{"compound": "SrAlSi₅O₂N₇", "space_group": "P1", "method": "GW (G₀W₀@r²SCAN)", "calculated least direct gap [eV]": 6.00, "quasiparticle weight at valence top": 0.80, "quasiparticle weight at conduction bottom": 0.85, "calculated band gap with spin-orbit coupling [eV]": 5.55, "calculated least direct gap with spin-orbit coupling [eV]": 6.00}
{"compound": "RbMnAtO₆", "space_group": "P312", "method": "hybrid DFT (HSE06)", "calculated least direct gap [eV]": 2.62, "calculated band gap with spin-orbit coupling [eV]": 2.60}
{"compound": "C₁₃H₂₂SSi₂", "space_group": "P1̄", "method": "hybrid DFT (HSE06)", "calculated least direct gap [eV]": 2.95, "calculated band gap with spin-orbit coupling [eV]": 2.90}
{"compound": "C₂H₅KN₃O₄PS", "space_group": "P1̄", "method": "hybrid DFT (HSE06)", "calculated least direct gap [eV]": 5.19, "calculated band gap with spin-orbit coupling [eV]": 5.16}
{"compound": "strontium metaniobate", "space_group": "P2₁/c", "method": "hybrid DFT (HSE06)", "calculated least direct gap [eV]": 4.53, "calculated band gap with spin-orbit coupling [eV]": 4.53, "measured": "band gap 4.18 eV (powder, UV-vis diffuse reflectance absorption edge)"}
{"compound": "FeSbO₂Br", "space_group": "P2₁", "method": "hybrid DFT (HSE06)", "calculated least direct gap [eV]": 3.32, "calculated band gap with spin-orbit coupling [eV]": 3.14}
{"compound": "MgBr6", "space_group": "P-1", "method": "hybrid DFT (HSE06)", "calculated least direct gap [eV]": 2.63, "calculated band gap with spin-orbit coupling [eV]": 2.43}
{"compound": "C12H18N4O6U", "space_group": "P-1", "method": "hybrid DFT (HSE06)", "calculated least direct gap [eV]": 3.40, "calculated band gap with spin-orbit coupling [eV]": 3.25, "calculated least direct gap with spin-orbit coupling [eV]": 3.25}